Calculated properties

Calculations on a neutral Bi-on-Sb antisite (Bi_Sb) (next to 3 Sb and 3 Te) in Ge2BiSb3Te8 [P1, no. 1] (vs. pure elements, 28 atoms/cell) with DFT-r2SCAN (remark: doubtful: it includes the strain energy of another functional's geometry) yield a defect formation enthalpy ΔHf of -0.02 eV.

Calculations on a neutral Se vacancy (site 1 of 3) in Ga4Se3S [Imm2] (32-atom cell, from the pure elements) with PBE+D3(BJ) yield a defect formation enthalpy ΔHf of 2.91 eV.

Calculations on a 2D sheet of ordered Sb2Se0.5Te2.5 [C2/m, no. 12] (2 ML) with r²SCAN+D3(BJ) yield an EA of 4.33 eV.

Calculations on substitutional Sb on the Ge site (Sb_Ge) in Na2GeO3 [Cm, no. 8] (1 of 6 replaced) with DFT-PBEsol yield a net magnetic moment of the simulation cell (spin only) of 0.999 μ_B and a largest on-site spin moment of 0.176 μ_B.

Calculations on the (001) surface of rock-salt AlN (slab thickness = 4.0 Å) with PBE+D4 (remark: doubtful: it includes the strain energy of another functional's geometry) yield a surface energy γ of 1.96 J m⁻².

Calculations on a sheet of 2H-WTe2 [P63/mmc] (3 layers) with rev-vdW-DF2 yield an E_vac − E_VBM of 4.81 eV.

Calculations on PtPd [C2/m] with DFT-PBE yield a cell volume per atom of 15.4 A^3/atom.

Calculations on TiPtSi2 [Pmn21] with DFT-PBEsol yield an average DOS within approximately ±0.2 eV of the Fermi level of 0.357 states/eV per atom.

With RPBE, we obtain for a (100) thin film of W2MoSi6 (t_film ≈ 12 Å, surface ∥ parent {112}_tet) an average DOS within approximately ±0.2 eV of the Fermi level of 0.324 states/eV per atom.

Calculations on ZrTiN2Cl2 [P2/m, no. 10] with HSEsol yield a calculated bandgap of 1.90 eV.

With PBE+D3(BJ), we obtain for a P substitutional (P_Te) in trigonal Te [P3_221, no. 154] (1 of 27 replaced) a lattice constant a of 4.273 angstrom, a cell length c of 5.861 angstrom, a mean dopant–neighbour distance over the 2 closest atoms of 2.618 angstrom and a relative change in volume per atom of -1.918 %.

Calculations on the (0001) surface of Mn3Sn [P63/mmc] (4.2 Å film) with DFT-PBEsol yield an average DOS within approximately ±0.2 eV of the Fermi level of 1.407 states/eV per atom, a spin polarization P close to the Fermi level of 7.52 % and a largest on-site spin moment of 2.519 μ_B.

With DFT-PBE, we obtain for Co2PtCu [Pmmm, no. 47] an average DOS within approximately ±0.2 eV of the Fermi level of 1.027 states/eV per atom, an average vF of 2.879 10⁵ m/s, a spin polarization P close to the Fermi level of -69.39 % and a largest on-site spin moment of 1.747 μ_B.

Calculations on the (11-20) surface of Al2CS [R3m] (3.4 Å film) with DFT-PBEsol yield an E_vac − E_VBM of 4.86 eV.

With PET-MAD-S 1.6 (machine-learned potential), we obtain for Al8C3Si2Ge [Cm, no. 8] (remark: doubtful: the cell and its end members may not have kept one structure) a mixing enthalpy with respect to Cm Al8C3Si3 and Cm Al8C3Ge3 of -5.322 meV atom⁻¹.

With DFT-PBEsol, we obtain for the (0001) surface of Co3Si [P6_3/mmc, no. 194] (slab thickness = 5.9 Å) an average distance from each atom to its closest neighbor of 2.411 angstrom, a film thickness measured between the outermost atomic centers of 4.072 angstrom and a separation of the closest pair of atoms of 2.399 angstrom.

With PET-OMAD-S (machine-learned potential), we obtain for neutral interstitial Pd (Pd_i) in BiPd [P6_3/mmc, no. 194] (Pd-rich limit, 32-atom supercell) a defect formation enthalpy ΔHf of 0.10 eV.

Calculations on neutral interstitial B (B_i) in RuNi [R-3m, no. 166] (cell size N_atoms = 32) with DFT-PBEsol yield an average DOS within approximately ±0.4 eV of the Fermi level of 1.331 states/eV per atom.

Calculations on the (010) surface of ordered Hf0.5Ti0.5Si [Pmc2_1, no. 26] (slab thickness = 5.1 Å) with PET-OMAD-S (machine-learned potential) yield a surface energy γ of 2.36 J m⁻².

Calculations on a 2D sheet of ZrPI [P3m1, no. 156] (1-layer) with AM05 (remark: doubtful) yield an E_vac − E_VBM of 6.27 eV.

Calculations on Pb substituting for Sb in TlSbPF [R3m] (1 in 7) with DFT-PBE yield a calculated E_gap (HOMO-LUMO) of 0.000 eV.

With PBE+D3(BJ), we obtain for a 2D sheet of ordered In0.5Ga0.5S [R3m, no. 160] (2 ML) (remark: doubtful) an E_vac − E_VBM of 5.69 eV.

As measured, undoped SiC (6H, P63mc) has a band gap of 3.0 eV (UV-Vis-NIR transmission). With DFT-PBEsol, we obtain for substitutional N on the C site (N_C) (site 3 of 3) in 6H-SiC (1 of 24 replaced) a calculated largest gap near EF of 1.255 eV and a calculated E_gap (HOMO-LUMO) of 0.000 eV.

Calculations on the (11-20) surface of ordered CdSe0.5Te0.5 [R3m, no. 160] (slab thickness = 8.9 Å) with DFT-PBEsol yield a surface energy γ of 0.26 J m⁻².

When undoped InAs (F-43m) is measured, the band gap is 0.35 eV (bulk). Calculations on a neutral As vacancy (V_As) in InAs (cell size N_atoms = 32) with HSE06+D3(BJ) yield a calculated largest gap near EF of 0.908 eV, a calculated E_gap (HOMO-LUMO) of 0.081 eV and a largest on-site spin moment of 0.025 μ_B.

Calculations on the (110) surface of TiMoGe2Si2 [F222] (4.2 Å film) with DFT-r2SCAN yield a calculated bandgap of 0.00 eV.

With DFT-PBE, we obtain for Ga2ScAlSe6 [R3, no. 146] an E_form of -0.80 eV/atom.

Calculations on a neutral Si-on-Sn antisite in SnSiO4 [Cmmm] (under -1.5% of biaxial strain in the (010) plane ({110} on the underlying tetragonal axes), 24-atom cell, from the pure elements) with DFT-r2SCAN (remark: doubtful: it includes the strain energy of another functional's geometry) yield a defect formation enthalpy ΔHf of -2.89 eV.

Calculations on the (001) surface of BiAsO4 [I41/a] (11.6 Å film) with BLYP yield an EA of 4.49 eV.

In the lab, TiO2 (P42/mnm) shows an ionisation energy of 7.36 eV (single crystal, (001) face, photoelectron spectroscopy). With WC, we obtain for the (100) surface of rutile TiO2 [P4_2/mnm, no. 136] (slab thickness = 9.3 Å) an E_vac − E_VBM of 7.70 eV.

Calculations on the (100) surface of InGa2Al2P5 [Imm2] (3.9 Å film) with DFT-PBEsol yield a surface energy γ of 0.70 J m⁻².

With DFT-PBEsol, we obtain for Na4Fe2ZnCdAs4 [I-42m] (remark: not the ground state) an average DOS within approximately ±0.4 eV of the Fermi level of 0.638 states/eV per atom, a spin polarization P close to the Fermi level of -63.17 %, a largest on-site spin moment of 2.754 μ_B and a mixing enthalpy with respect to P-4m2 Na2FeZnAs2 and P-4m2 Na2FeCdAs2 of -0.679 meV atom⁻¹.